tetragonal BaCaTi<sub>2</sub>O<sub>6</sub> (P4/mmm), uniaxial strain ∥ [110]: +0.8%
functional: CHGNet 0.3.0 (machine-learned potential)
V/N: 12 A^3/atom

černýite (copper cadmium tin sulphide)
functional: PBEsol
melting temperature: 901.1 K
experiment: melting point = 930 °C (congruent, DTA)

h-boron nitride
functional: LDA
calculated band gap: 3.4 eV
experiment: band gap = 6.4 eV (hexagonal, approximate)

tetragonal lithium indate, +3.6% equibiaxial strain in (001)
functional: LDA
V/N: 11 A^3/atom

rhombohedral LiNbSe<sub>3</sub> (R-3c)
functional: r²SCAN
remark: doubtful
density of states within about 0.2 eV of the Fermi energy: 0.126 states/eV per atom

monoclinic Li<sub>2</sub>ScBiS<sub>4</sub> (C2/m)
functional: WC
calculated band gap: 1.5 eV

cubic TiMo (Pm-3m)
functional: EAM (force field)
elastic Debye temperature θ<sub>D</sub>: 448.2 K

WMoS3Te (P3m1), -0.8% biaxial strain in the (0001) plane
functional: MACE-MPA-0+D3(BJ) (machine-learned potential)
E(ε) − E(0): 2.048 meV per atom
average of the two in-plane principal stresses (tension taken as positive): -2.189 GPa

tetragonal ThCu<sub>2</sub>Si<sub>2</sub> (P4/nmm)
functional: r²SCAN
heat of formation: -0.6 eV atom⁻¹

K5AgSe3 (P-62m)
functional: PBEsol
minimum optical phonon frequency ω<sub>min</sub> at the Γ point (imaginary modes negative): 24.23 cm-1

In2O3 (R3m)
functional: WC
remark: doubtful: it includes the strain energy of another functional's geometry
total energy with respect to the R-3c structure: 78.30 meV per atom

orthorhombic ordered TaSi<sub>0.75</sub>Ge<sub>0.25</sub> (Pmmm)
functional: MS2
calculated band gap: 0.0 eV

cubic NiGe (nickel monogermanide) (P2<sub>1</sub>3)
functional: PBEsol
mass density: 8.622 g/cm3
mean nearest-neighbour (NN) spacing: 2.436 angstrom
lattice parameter a: 4.660 angstrom
minimum Ni–neighbor distance d<sub>min</sub>: 2.436 angstrom

hexagonal CuSn (P6/mmm), +1.2% equibiaxial strain in (0001)
functional: LDA
density of states within about 0.2 eV of the Fermi energy: 0.382 states/eV per atom
E(ε) − E(0): 2.452 meV per atom
average of the two in-plane principal stresses (tension taken as positive): 1.593 GPa

double perovskite caesium silver antimony chloride (Fm-3m)
functional: PBE
V/N: 32 A^3/atom
experiment: volume = 30.32 Å³/atom (213 K, diffraction)

In2TlGaTe4 (I222), -3.6% biaxial strain in the (100) plane, other dimensions held
functional: PET-OMat-S (machine-learned potential)
E(ε) − E(0): 12.29 meV per atom
average of the two in-plane principal stresses (tension taken as positive): -1.843 GPa

hexagonal Ni<sub>2</sub>Ge (dinickel germanide) (P6<sub>3</sub>/mmc), biaxially strained by +2% in the (0001) plane, cell otherwise fixed
functional: WC
density of states within about 0.2 eV of the Fermi energy: 0.641 states/eV per atom
E(ε) − E(0): 12.94 meV per atom
average of the two in-plane principal stresses (tension taken as positive): 8.620 GPa

Cs<sub>2</sub>Se (dicesium selenide), 2D slab
functional: PBEsol
mean nearest-neighbour (NN) spacing: 3.471 angstrom
vertical distance between the top and bottom atoms: 3.036 angstrom
lattice parameter a: 5.406 angstrom
⟨d<sub>NN</sub>⟩ (Se site, 6-fold coordination): 3.471 angstrom

cubic Bi<sub>4</sub>Si<sub>3</sub>O<sub>12</sub> (bismuth orthosilicate) (I-43d), uniaxial strain ∥ [001]: +0.8%
functional: PBEsol
V/N: 14 A^3/atom
experiment: unstrained Bi4Si3O12 (I-43d): volume = 14.38 Å³/atom (diffraction)

CdMnCl<sub>4</sub>, 2D slab
functional: r²SCAN
effective mass of electrons: 0.83 mₑ

tetragonal ScCu<sub>2</sub> (I4/mmm), +0.8% equibiaxial strain in (001)
functional: PBE+rVV10L
density of states within about 0.2 eV of the Fermi energy: 0.394 states/eV per atom
average band velocity magnitude at E<sub>F</sub>: 5.004 10⁵ m/s
E(ε) − E(0): 0.763 meV per atom
average of the two in-plane principal stresses (tension taken as positive): 1.183 GPa

MgCuSSe (P3m1)
functional: MACE-MPA-0 (machine-learned potential)
heat of formation: -0.7 eV atom⁻¹

rhombohedral RbLiTaNbO<sub>6</sub> (R3m)
functional: MACE-MPA-0 (machine-learned potential)
remark: without LO-TO splitting
highest-frequency Γ mode without LO–TO splitting: 870 cm-1

monoclinic Ga<sub>3</sub>Al<sub>3</sub>As<sub>2</sub>N<sub>4</sub> (Cm)
functional: PBEsol
lattice parameter a: 5.878 angstrom
cell parameter along the b axis: 10.32 angstrom
lattice constant c: 5.497 angstrom
mass density: 4.938 g/cm3
mean nearest-neighbour (NN) spacing: 2.016 angstrom
interaxial angle β in the conventional cell: 90.27 °